DFT results

## Ni$_9$AlSn$_2$ (space group #123)
GGA-PBEsol results
volume: 11.9 Å³/atom

## ordered In$_{0.5}$Ga$_{0.5}$Te (space group #156)
HSE06+D3 results
volume: 33.8 Å³/atom

## Pb$_7$SSe$_5$Te (space group #160), +3% uniaxial strain along [0001]
PET-OMat-S (machine-learned potential) results
volume: 30.6 Å³/atom

## In$_3$Al$_3$As$_4$P$_2$ (space group #8), at 0.5 GPa
PET-MAD-S 1.6 (machine-learned potential) results
volume: 24.5 Å³/atom

## CdY$_2$GaO (space group #123)
r²SCAN results
volume: 20.3 Å³/atom

## V$_2$Pt$_3$ (space group #71), +3% biaxial strain in the (100) plane
r²SCAN results
volume: 15.0 Å³/atom

## BaRh$_3$Sn$_2$ (space group #191), -3% biaxial strain in the (11-20) plane
HSE results
volume: 20.2 Å³/atom

## CH$_4$N$_2$O (space group #18), at 1 GPa
HSE06+D3(BJ) results
volume: 7.9 Å³/atom

## Mn3Sn (space group Pm-3n)
r2SCAN+rVV10 results
remark: not the ground state
volume: 16.6 Å³/atom
observed: Mn3Sn (P63/mmc): volume = 15.77 Å³/atom (diffraction)

## K$_3$AsS$_4$ (space group #217)
r²SCAN results
volume: 28.1 Å³/atom

## LiAgCu$_4$Ga$_2$S$_8$ (space group #38)
PET-OMAD-S (machine-learned potential) results
volume: 18.5 Å³/atom

## C49 ZrSi$_2$, +1.5% uniaxial strain along [100]
MACE-MPA-0 (machine-learned potential) results
volume: 16.8 Å³/atom
observed: unstrained ZrSi2 (Cmcm): volume = 16.71 Å³/atom (diffraction)